DFT results

When the (111) surface of NiSi2 (Fm-3m) (15.6 Å film) is calculated with DFT (PBE) (remark: doubtful: it includes the strain energy of another functional's geometry), the E$_{surf}$ is 0.99 J/m2.
When Zr$_{3}$Si$_{3}$N$_{8}$ (Pm, monoclinic) is calculated with DFT-LDA (remark: doubtful), the effective mass of electrons is 1.07 m₀.
When CuSrSb (11$\bar{2}$0) (P6$_{3}$/mmc, hexagonal) (4.5 Å film) is calculated with DFT (PBEsol), the E$_{surf}$ is 0.83 J/m2.
When the point defect Co$_\text{Cu}$ in Al$_{2}$CuO$_{4}$ (I4$_{1}$/amd, tetragonal) (1 in 4) is calculated with DFT (PBEsol), the a is 5.713 angstrom, the cell parameter along the c axis is 8.107 angstrom, the average distance from the dopant site to its 4 nearest neighbors is 1.906 angstrom and the atomic volume change ΔΩ/Ω$_{0}$ is 0.087 %.
When the (11-20) surface of B2AsSb (R3m) (3.5 Å film) is calculated with r2SCAN meta-GGA (remark: doubtful: it includes the strain energy of another functional's geometry), the E$_{surf}$ is 0.93 J/m2.
We ran PBE+D4 on Bi$_{2}$GaIn (001) (P$\bar{4}$m2, tetragonal) (19.0 Å film) (remark: doubtful: the k-mesh, or the interpolation on it, may be too coarse) and found that its electronic density of states near the Fermi level (within about 0.2 eV) is 0.288 states/eV per atom.
When the (001) surface of alpha-Sr2CrO4 (I4/mmm) (12.5 Å film) is calculated with r2SCAN meta-GGA, the E$_{surf}$ is 0.70 J/m2.
When a sheet of In3Se2S (Cm) (1 layer) is calculated with PBE+D3(BJ), the energy of cleavage is 0.31 J/m2.
Experimentally, bulk SiO2 (quartz, P3121) has a band gap of 9.0 eV (approximate). We ran HSE06@PBE on α-quartz SiO$_{2}$ (0001) (P3$_{2}$21, trigonal) (9.1 Å film) and found that its calculated E$_{g}$ is 5.64 eV.
We ran LDA (VWN) on the (100) surface of GaAl (Aem2) (18.3 Å film) (remark: doubtful) and found that its electronic density of states near the Fermi level (within about 0.2 eV) is 0.201 states/eV per atom.
When InGaAlN3 (P3m1) is calculated with PBEsol+D3(BJ), the calculated largest E$_{g}$ near the Fermi energy is 0.941 eV and the calculated HOMO-LUMO energy gap ΔE$_{HL}$ is 0.941 eV.
We ran r2SCAN meta-GGA on Ga substituting for Ge in GeSi3C3Sn (P3m1) (1 in 4) and found that its electronic density of states near the Fermi level (within about 0.4 eV) is 0.124 states/eV per atom.
Experimentally, AlAs (F-43m) has a shear modulus of 44 GPa and a Young's modulus of 116 GPa. We ran GFN1-xTB (tight binding) on wurtzite AlAs (P63mc) and found that its polycrystalline shear modulus in the Voigt-Reuss-Hill approximation is 27.53 GPa, its Hill Young's modulus E$_{H}$ is 72.69 GPa, its elastic constant C$_{11}$ is 106.5 GPa, its elastic constant C$_{12}$ is 54.30 GPa, its elastic constant C$_{13}$ is 37.79 GPa and its elastic constant C$_{33}$ is 134.4 GPa.
We ran DFT (PBEsol) on a neutral Sr vacancy in cubic SrTiO3 (Pm-3m) (40-atom cell, from the pure elements) and found that its formation energy E$_{f}$ is 8.75 eV.
When the point defect Zn$_\text{Al}$ in AlPdLi$_{2}$ (F$\bar{4}$3m, cubic) (1 in 8) is calculated with MACE-MPA-0 (machine-learned potential), the substitutional energy is 0.39 eV.
As measured, NiSi (Pnma) has a formation enthalpy of -86.3 kJ/mol. We ran r2SCAN+rVV10 on B31 NiSi and found that its formation enthalpy is -0.49 eV/atom.
We ran r2SCAN meta-GGA on the (10-10) surface of TiCrP (P-62m) (22.2 Å film) (remark: doubtful) and found that its electronic density of states near the Fermi level (within about 0.2 eV) is 0.595 states/eV per atom.
When the point defect V$_\text{Te}^{0}$ in Zn$_{3}$TeO$_{6}$ (R3, rhombohedral) (40-atom cell, from the pure elements) is calculated with r2SCAN meta-GGA, the formation energy E$_{f}$ is 12.00 eV.
When the (100) surface of Nb3V (Pmma) (8.0 Å film) is calculated with PET-OMat-S (machine-learned potential), the E$_{surf}$ is 2.15 J/m2.
We ran DFT (PBEsol) on Cu substituting for Zn in CdZnTi2O6 (R3) (1 in 4) and found that its total spin moment per cell is 1 μB and its largest local spin magnetic moment μ$_{spin}$ is 0.601 μB.
We ran r2SCAN meta-GGA on the point defect Cd$_\text{In}$ (site 2 of 5) in BiIn$_{7}$Ag$_{4}$ (Amm2, orthorhombic) (14.3% Cd) (remark: doubtful) and found that its electronic density of states near the Fermi level (within about 0.4 eV) is 0.331 states/eV per atom.
When NbRuO$_{4}$ (F222, orthorhombic) is calculated with PBEsol+U (remark: doubtful), the electronic density of states near the Fermi level (within about 0.4 eV) is 0.486 states/eV per atom and the degree of spin polarisation around E$_{F}$ is -10.02 %.
We ran DFT (PBE) on SnGeS$_{2}$ (010) (Cm, monoclinic) (5.9 Å film) and found that its mean nearest-neighbour (NN) spacing is 2.440 angstrom, its slab thickness between the outermost nuclei is 3.886 angstrom and its min. internuclear distance is 2.197 angstrom.
We ran DFT (PBEsol) on Al$_{2}$InScO$_{6}$ (R3, rhombohedral) and found that its formation enthalpy is -2.86 eV/atom.
We ran HSE06 hybrid DFT on the point defect Cl$_\text{Se}$ (site 1 of 2) in Bi$_{3}$Te$_{2}$Se (P3m1, trigonal) (1 in 6) and found that its calculated largest E$_{g}$ near the Fermi energy is 0.434 eV and its calculated HOMO-LUMO energy gap ΔE$_{HL}$ is 0.000 eV.
Experimentally, Li2CO3 (C2/c) has a volume of 9.74 Å³/atom (diffraction). We ran DFT (PBE) on zabuyelite (Li$_{2}$CO$_{3}$) (C2/c, monoclinic) and found that its atomic volume is 10.1 Å³ per atom.
When the (10-11) surface of hexagonal-diamond Ge (P63/mmc) (14.0 Å film, hydrogen-capped) is calculated with DFT (PBE), the surface formation energy with respect to the bulk and H$_{2}$ molecules is 0.398 J/m2.
We ran DFT (PBE) on a (10-10) film of GeTe (about 7 Å thick, with Se for the outermost Te) and found that its valence band maximum below the vacuum level is 4.66 eV.
When the point defect V$_\text{Zn}^{0}$ (site 1 of 2) in ZnCdTe$_{2}$ (P1, triclinic) (32-atom cell) is calculated with r2SCAN meta-GGA, the mean radial shift ⟨Δr⟩ of the defect's first neighbours (negative if inward) is -0.121 angstrom and the maximum atomic displacement in the host lattice is 0.174 angstrom.
Experiment gives InLiO2 (I41/amd) an optical gap of 4.0 eV (from a Tauc plot, at an unstated temperature, by diffuse reflectance, on a powder). We ran HSE06 hybrid DFT on InLiO$_{2}$ (R$\bar{3}$m, rhombohedral) and found that its calculated E$_{g}$ is 3.92 eV.
We ran DFT (PBE) on SrCo2As2 (I4/mmm) and found that its electronic density of states near the Fermi level (within about 0.2 eV) is 0.671 states/eV per atom, its degree of spin polarisation around E$_{F}$ is 27.50 % and its largest local spin magnetic moment μ$_{spin}$ is 0.498 μB.
When the point defect Ga$_\text{Ge}$ in Pd$_{2}$GeSi (Pmn2$_{1}$, orthorhombic) (25% Ga) is calculated with PBE+SOC, the electronic density of states near the Fermi level (within about 0.4 eV) is 0.283 states/eV per atom.